crystal	space group	case	functional	remark	result	expt.
YNb2Al4	I4/mmm	(112) face	DFT (r2SCAN)	-	work function Φ 3.89 eV	-
K4CdAs2	R-3m	-	Boltzmann equation in r2SCAN+rVV10	-	relative coherence contribution to the lattice thermal conductivity at 300 K (BTE, r2SCAN) 9.04 %; anisotropy factor κ_lat(max)/κ_lat(min) at T = 300 K from the BTE with the r2SCAN meta-GGA 1.17; smallest eigenvalue of the κ_L tensor at 300 K (r2SCAN-BTE) 1.12 W/mK; mean phonon Γ/ω at 300 K (r2SCAN BTE) 3.62 %; isotropically averaged lattice contribution to the thermal conductivity at 300 K (vdW-corrected r2SCAN) 1.24 W/mK	-
CaMoO3	Pnma	-	DFT (r2SCAN)	-	mean atomic volume 11.8 Å³/atom	volume 11.84 Å³/atom (diffraction)
Ca2GaGeN	P2_1/m	-	hybrid DFT (HSE06)	-	calculated direct band gap 1.29 eV	-
Mg14CdBi	P-6m2	-	r2SCAN, with independent particles	-	thin-film extinction coefficient (k) at λ = 193 nm 1.53; film refractive index at 193 nm 0.15	-
NiMnSc2O6	P2_1/c	gap: G0W0, wavelength: 413, thickness: 200	r2SCAN+U with independent particles and G0W0's gap	-	polarization-dependent absorption edge shift 0.04 eV; absorption coefficient at 413 nm 2.90 per μm; theoretical maximum solar cell efficiency for a film 200 nm thick 4.3 %; ε_∞ (IPA) 5.72; Abbe number 9.0	-
SrPbO2	P2_1/m	-	DFT (r2SCAN)	-	mass density 6.59 g cm⁻³; decomposition energy (negative if stable) 20 meV atom⁻¹; cohesion energy 4.67 eV/atom	-
CdAsP	I2_12_12_1	-	r2SCAN+rVV10	-	enthalpy of formation -0.13 eV/atom	-
LaPd2Al2	P4/nmm	(104) surface	DFT (r2SCAN)	-	specific surface energy 1.32 J/m²	-
Ti2In2N	R-3m	-	DFT (r2SCAN)	-	ratio of the second-largest to the largest principal plasma energy 1; solar absorptivity of a planar surface 43 %; T_vis (daylight, 200 nm thick film) 0.00 %; quasi-static Q_LSPR (−ε_1/ε_2) at 555 nm 0.00; reflectance at 555 nm 57 %; ΔR between polarizations at 555 nm 6 points	-
Ca3Ga2Sn2SiO12	I4_1/acd	(110) face	DFT (r2SCAN)	may be polar	specific surface energy 1.71 J/m²	-
Cs2BeO2	P2_1/c	-	hybrid DFT (HSE06)	-	calculated direct band gap 4.18 eV	-
Pd3Bi2S2	I2_13	-	r2SCAN+rVV10, from the Fermi surface	-	mean plasma frequency 3.44 eV	-
YZrNi2P2	P-3m1	-	DFT (r2SCAN)	-	enthalpy of formation -1.29 eV/atom	-
Na2VO3	Pnma	-	DFT (r2SCAN)	-	mean atomic volume 12.1 Å³/atom	-
HgGa4As4S	R3m	-	r2SCAN+rVV10	-	lightest principal electron mass 0.06 m_0; electron effective mass in the heaviest direction 0.06 m_0; interband spacing to the next-higher band at the electron band edge 0.67 eV; closest approach in energy of the next band to the lowest conduction band in the vicinity of the CBM 0.57 eV; energy separation between the CBM and the opposite-spin conduction band edge 0.00 eV; minimum eigenvalue of the hole effective-mass tensor 0.26 m_0	-